Calculated properties

crystal & space group & case & theory & remark & result & experimental value \\
\hline
alpha-cristobalite silica & - & - & rigid-ion Morse (force field) & - & volume 13.3 A^3/atom & volume 14.36 Å³/atom (301 K, diffraction) \\
Sn2AuLi & P-3m1 & -1.5% [0001] uniaxial strain & LDA & - & DOS near E_F (about ±0.2 eV) 0.347 states/eV per atom; average electron speed at the Fermi level 9.713 10⁵ m/s & - \\
Ti2CaBaO6 & Fm-3m & - & r²SCAN & - & calculated lowest direct bandgap 2.387 eV & - \\
AgLiH2 & R-3m & - & LDA & - & arithmetic mean of the Voigt and Reuss shear moduli 31.69 GPa; Hill-averaged Young's modulus 83.00 GPa; elastic constant C11 128.0 GPa; elastic constant C12 64.58 GPa; elastic constant C13 35.15 GPa; elastic constant C33 129.9 GPa & - \\
MgH4O2Cl2 & C2/m & shear strain of +3.38% between the [001] and [010] directions & HSE & - & calculated band gap E_g 6.81 eV & - \\
ZnHgSe2 & P3m1 & +1% equibiaxial strain in (0001), other strain components zero & Stillinger-Weber (force field) & - & E_strain 2.276 meV atom⁻¹; average in-plane stress (tensile positive) 1.423 GPa & - \\
NaScZn4As4 & P2/m & - & GGA-PBEsol & - & bulk modulus B 66 GPa & - \\
Mg3CaO8 & R-3 & - & LDA & - & calculated lowest direct bandgap 3.444 eV & - \\
TaTiSi2 & R-3m & - & GGA-PBE & without LO-TO splitting & highest Γ-point phonon frequency 380 cm-1 & - \\
SnSiO4 & Cc & -1.2% [010] uniaxial strain & LAK & - & electron band mass 0.49 m₀ & - \\
Ni & Fm-3m & - & LDA & doubtful & net magnetization 0.55 μ_B/atom & saturation moment per atom 0.606 μB (fcc, 0 K) \\
TaMo2N3 & P-3m1 & - & GGA-PBEsol & - & DOS near E_F (about ±0.2 eV) 0.555 states/eV per atom & - \\
Co2LaGeSi & I4mm & (110)-plane biaxial strain: -2.25% & SCAN & - & calculated band gap E_g 0.00 eV & - \\
Fe3Co2Ni7 & Amm2 & +1% uniaxial strain along [001] & GGA-PBEsol & - & lattice constant a 3.440 Å; b 14.83 Å; unit-cell edge length c 4.996 Å; theoretical density 9.074 g cm⁻³; average nearest-neighbor distance 2.445 Å; shortest Fe–X distance (X in the first shell) 2.437 Å & - \\
Sn4Ag3Rh & P2/m & - & PET-OMAD-S (machine-learned potential) & - & volume 21.4 A^3/atom & - \\
NiPd & Pmmn & - & SevenNet-l3i5 (machine-learned potential) & - & formation energy 0.05 eV/atom & - \\
LaNi2Zn & P63/mmc & +2.4% biaxial strain in the (0001) plane & GGA-PBEsol & - & lattice constant a 5.319 Å; unit-cell edge length c 15.77 Å; theoretical density 8.295 g cm⁻³; average nearest-neighbor distance 2.608 Å; shortest La–X distance (X in the first shell) 2.971 Å; longest La bond length in the first coordination shell 3.358 Å & - \\
NbNa2SbO6 & R-3 & - & GGA-PBE & - & electron band mass 0.47 m₀ & - \\
WReS3Se & - & sheet, -3% uniaxial strain in its plane, at right angles to a shortest lattice vector & GGA-PBE & doubtful & work function φ 4.15 eV & - \\
LiSbO2 & R-3m & - & SevenNet-l3i5+D3(BJ) (machine-learned potential) & - & formation energy -1.36 eV/atom & - \\
InB2AlP4 & Amm2 & ε = +2% along [001], all other strain components zero & GGA-PBE & - & electron band mass 0.52 m₀ & - \\
VRuLa2O6 & P4/mmm & at 7.5 GPa & LDA & - & degree of spin polarisation around E_F 43.92 % & - \\
PtCoFe6 & P4/mmm & - & r²SCAN & - & net magnetization 2.39 μ_B/atom & - \\
WMo3S6Se2 & Pm & +0.5% uniaxial strain along [010] & GLLB-SC & - & calculated band gap E_g 1.31 eV & - \\
GaIn2AlO6 & R3 & - & MACE-MPA-0 (machine-learned potential) & without LO-TO splitting & highest Γ-point phonon frequency 628 cm-1 & - \\
FeTiO3 & R3m & - & GGA-PBE & doubtful & electron band mass 2.92 m₀ & - \\
Ni4PtFeMn2 & Pmm2 & - & PET-OMat-S (machine-learned potential) & - & volume 12.0 A^3/atom & - \\
wurtzite CdSe & P63mc & started as Cmc21 & GGA-PBE & - & volume 29.6 A^3/atom & volume 28.05 Å³/atom (diffraction) \\
AlCr4N3 & P6_3/mmc & - & LDA & - & net magnetization 0.63 μ_B/atom & - \\
In2GaAlS6 & R3 & - & r²SCAN & - & calculated band gap E_g 1.30 eV & - \\
Cd4CuAs3 & P-6m2 & - & PET-OMAD-S (machine-learned potential) & - & volume 21.7 A^3/atom & - \\
AlNi2 & P-3m1 & (11-20)-plane biaxial strain: +1% & PET-OMAD-S (machine-learned potential) & - & volume 11.3 A^3/atom & - \\